Simulation summary

BaAgAuSe2 (space group Cmme, no. 67), in the BaAgAuS2 lattice by optPBE-vdW → calculated smallest direct gap 0.570 eV
SnBr2 (space group C2/m, no. 12) by HSE06 → calculated smallest direct gap 2.743 eV [measured: SnBr2 (Pnma): band gap = 3.4 eV (powder, 300 K, diffuse reflectance)]
HfZr2TiO8 (space group Pm) by SCAN → calculated smallest direct gap 4.076 eV
CdS (space group P42/mnm, no. 136), uniaxial [110] strain of -1.2% by r2SCAN+D4 → calculated smallest direct gap 1.721 eV [measured: unstrained CdS (P63mc): band gap = 2.45 eV (298 K)]
rock-salt SrO, ε_biax = +0.8% in the (001) plane by DD-r2SCANH → calculated smallest direct gap 6.202 eV [measured: unstrained SrO (NaCl structure, Fm-3m): smallest direct gap = 5.79 eV (2 K, at X)]
15R-ZnS (space group R3m), -4.5% uniaxial strain along [1-100] by HSE06 → calculated smallest direct gap 3.296 eV [measured: unstrained ZnS (sphalerite, F-43m): band gap = 3.6 eV]
Cu2ZnSiSe2Te2 (space group Fmm2, no. 42) by HISS → calculated smallest direct gap 1.421 eV
Ba2ZrSnO6 (space group Fm-3m, no. 225), P = 6 GPa by HSE06 → calculated smallest direct gap 6.371 eV [measured: BaZr0.5Sn0.5O3 (alloy, Pm-3m) at ambient pressure: band gap = 4.2 eV (UV-vis diffuse reflectance at room temperature)]
LaTaO4 (space group I41/amd, no. 141) by MGGAC → calculated smallest direct gap 5.424 eV
SnSi11 (space group P-4m2, no. 115) by PBEsol → calculated smallest direct gap 0.216 eV
PoGa2S4 (space group I4/m, no. 87), ε_biax = +3.6% in the (001) plane by HSE06 → calculated smallest direct gap 2.735 eV
CsCdInBr2Cl4 (space group C2, no. 5), in the CsZnInBr2Cl4 lattice by TM → calculated smallest direct gap 3.627 eV
Sc2InAlN4 (space group P2/m, no. 10), uniaxial [100] strain of +1.2% by DD-RSH-CAM → calculated smallest direct gap 2.988 eV
ScAlCO (space group R-3m, no. 166) by sX-LDA → calculated smallest direct gap 2.076 eV
α-MgH2, P = 4.5 GPa by LDA → calculated smallest direct gap 4.579 eV
w-BN, uniaxial [1-100] strain of -1.2% by WC → calculated smallest direct gap 8.230 eV [measured: BN (hexagonal layered, P63/mmc): smallest direct gap = 6.36 eV (film, 300 K, photocurrent excitation spectroscopy)]
GaAl3N4 (space group C2/m, no. 12), P = 8 GPa by DD-RSH-CAM → calculated smallest direct gap 5.889 eV [measured: Al0.75Ga0.25N (alloy, wurtzite, P63mc): band gap = 5.25 eV (film, 300 K, deep-UV photoluminescence)]
La2Zr2O7 (space group C2/m), on the lattice of Y2Zr2O7 by HSE06 → calculated smallest direct gap 5.539 eV
TiO2 (space group C2/m, no. 12), in the ZrO2 lattice by HSE06 → calculated smallest direct gap 3.595 eV [measured: unstrained TiO2 (anatase, I41/amd): smallest direct gap = 3.5 eV]
cubic BAs, uniaxial [001] strain of +2% by GW (G0W0 from PBEsol) → calculated smallest direct gap 3.965 eV [measured: unstrained BAs (F-43m): smallest direct gap = 4.12 eV (298 K, ellipsometry)]
PbTiO3 (space group C2/m), on the lattice of PbHfO3 by PBEsol → calculated smallest direct gap 2.322 eV
scheelite-type BaMoO4 (space group I41/a, no. 88), +1.5% biaxial strain parallel to (001), zero out-of-plane strain by TPSSh → calculated smallest direct gap 5.087 eV [measured: unstrained BaMoO4 (scheelite, I41/a): optical gap = 4.3 eV (powder, solid-state synthesis at 900 C, crystallite size 154 nm, UV-Vis absorption)]
Rb2LaBiS4 (space group P2/m, no. 10), P = 4 GPa by DSH → calculated smallest direct gap 3.466 eV
Sn2PtS4Se2 (space group C2/m, no. 12), ε_biax = -0.5% in the (100) plane by GW (G0W0 from HSE06) → calculated smallest direct gap 2.268 eV
KTl2TaO4 (space group Cm, no. 8), ε_biax = -1.5% in the (001) plane by HSE06 → calculated smallest direct gap 4.055 eV
ZnO (space group P63mc), +1% biaxial strain in the (11-20) plane, other dimensions held by GW (G0W0 from r2SCAN) → calculated smallest direct gap 2.151 eV [measured: unstrained ZnO (wurtzite, P63mc): band gap = 3.37 eV (bulk)]
GaAlS2Se (space group Cm, no. 8), ε_biax = +0.5% in the (100) plane by HSE06 → calculated smallest direct gap 3.066 eV, strain-induced change in total energy 0.315 meV per atom, avg. in-plane stress (+ = tension) 0.426 GPa
MgZn4SeTe4 (space group R3m, no. 160), P = 4 GPa by PBEsol+U → calculated smallest direct gap 1.080 eV
CsBe4P3 (space group P4/mmm, no. 123), P = 4 GPa by HISS → calculated smallest direct gap 1.692 eV
Sr2NF (space group R-3m, no. 166) by HSE06 → calculated smallest direct gap 2.697 eV
In2Al2P3As (space group R3m) by HSE06 → calculated smallest direct gap 1.644 eV
Cd2HgZnTe4 (space group P3m1, no. 156) by DD-RSH-CAM → calculated smallest direct gap 1.240 eV